Task: estimate the DFT-r2SCAN result for ordered Sn1.5Ge1.5N4 [#166].
Answer: energy of formation 0.11 eV per atom

Q: What does DFT-r2SCAN give for MoAl3 [#71] (no spin)?
A: The energy of formation is -0.29 eV per atom.

Task: estimate the r2SCAN+U result for Ni2Fe3RhO8 [C2/m].
Answer: energy of formation -1.47 eV per atom

Q: What does HSE06+D3 give for Bi2S3 [#166]?
A: The energy of formation is -0.35 eV per atom.
In experiments on Bi2S3 (Pnma), the formation enthalpy is -143.1 kJ/mol (298 K, tabulated standard enthalpy of formation).

Task: estimate the B3LYP result for Ba4WO7 [#4].
Answer: energy of formation -2.86 eV per atom

Q: What does DFT-PBEsol give for Mg3Rh2Pt2Hg2H [#139]?
A: The energy of formation is -0.36 eV per atom.

Q: What does DFT-r2SCAN give for GaSiHS [Pnma]?
A: The energy of formation is -0.36 eV per atom.

Q: What does r2SCAN+rVV10 give for TlGaF6 [#148]?
A: The energy of formation is -2.48 eV per atom.

Task: estimate the r2SCANh result for Na2ZnNiO4 [#13].
Answer: energy of formation -1.46 eV per atom

Task: estimate the DFT-r2SCAN result for La7O7(O2)4 [#8].
Answer: energy of formation -2.95 eV per atom

Q: What does DFT-r2SCAN give for KLiTa4Te3 [#63]?
A: The energy of formation is -0.57 eV per atom.

Q: What does DFT-HSE06 give for pyrite-type SnO2?
A: The energy of formation is -1.57 eV per atom.
As measured, SnO2 (rutile, P42/mnm) has a formation enthalpy of -138.8 kcal/mol.

Q: What does DFT-r2SCAN give for FeCoSi2 [P21/m]?
A: The energy of formation is -0.29 eV per atom.

Q: What does DFT-r2SCAN give for CaCu3Rh4O12 [#204]?
A: The energy of formation is -1.13 eV per atom.

Q: What does DFT-r2SCAN give for BiPd2Te2 [#194]?
A: The energy of formation is -0.33 eV per atom.

Task: estimate the DFT-r2SCAN result for Zn8Ti12N9 [#2].
Answer: energy of formation -1.29 eV per atom